DFT results

Compound  Symmetry  Case  Theory  Volume [Å3/atom]  experimental value
CuS2Cl  C2221  -  SevenNet-0+D3(BJ) (machine-learned potential)  21.6  -
HgSSe₂Zn₂  P3m1, No. 156  -  Hartree-Fock  25.8  -
PbS₄Sn₃  Cmmm, No. 65  -  HSE06  25.1  -
ordered Na₁.₅Li₀.₅SrO₂  Cm, No. 8  -1% biaxial strain parallel to (100)  r2SCAN  14.4  -
Pt8Pd3Au  C2/m  -  r2SCAN  15.3  -
ScCo3B2  P6/mmm  -  PBEsol  9.9  volume 10.23 Å³/atom (diffraction)
Cu₄Ni  C2/m, No. 12  -  PET-OMat-S (machine-learned potential)  11.5  -
MgRh2Zn  Fm-3m  -  PBEsol  13.8  -
AgTiZr  P4/mmm, No. 123  -  SevenNet-l3i5 (machine-learned potential)  19.4  -
MgGaAsO  Pca21  -  PBEsol  16.8  -
CdI₃Na  C2/m, No. 12  -  vdW-DF2  40.3  -
Ag₂CuS₄Sb  I4̄, No. 82  -  PET-OMAD-S (machine-learned potential)  21.7  -
ordered Hg₀.₂₅Zn₀.₇₅S₀.₇₅Se₀.₂₅  R3m, No. 160  -  BEEF-vdW  23.1  -
Hg₆Te₇Zn  R3m, No. 160  -  PET-OMAD-S (machine-learned potential)  33.7  -
PdRh₂Zn₃  P4/mmm, No. 123  pressurized to 4 GPa  PBEsol  13.0  -
O₅Os₂  C2/m, No. 12  -  HSE03  12.7  -
BaMnSn  P4/nmm, No. 129  -  optPBE-vdW  30.6  -
La₂PdRu  P4/mmm, No. 123  -  mBEEF  23.1  -
Pd5Pb  R32  -  MACE-MPA-0 (machine-learned potential)  16.8  -
WVSiGe3  Amm2  -  SCAN  14.2  -
CoFe₂Zn  P4mm, No. 99  -  HSE06  12.4  -
K₂O₄RbRe  I4̄, No. 82  -0.8% biaxial strain parallel to (001)  r2SCAN  19.3  -
Pd₃Te₂  R32, No. 155  -  HSE06  21.3  -
SSe₂Zn₃  P31m, No. 157  -  r2SCAN0  21.6  -
barium indium oxide  P4/mmm, No. 123  -  r2SCAN  16.5  Ba2In2O5 (Ima2): volume 16.97 Å³/atom (diffraction)
Nb3CuAu2Zn6  Cmmm  -3.6% uniaxial strain along [010]  r2SCAN  15.2  -
CrTa₄W  P4/mmm, No. 123  -  SevenNet-l3i5 (machine-learned potential)  16.7  -
NScTi  P3m1, No. 156  -  PBEsol  13.8  -
C₂CsPdRb  P3m1, No. 156  -  HSE06  28.5  -
ZnNiP  I4/mmm  -  r2SCAN  13.0  -
CrCuTe4  P2/m  -  PBEsol  24.6  -
AgHgMg₂Zn₂  C2/m, No. 12  +1.5% biaxial strain parallel to (001)  PBEsol  18.3  -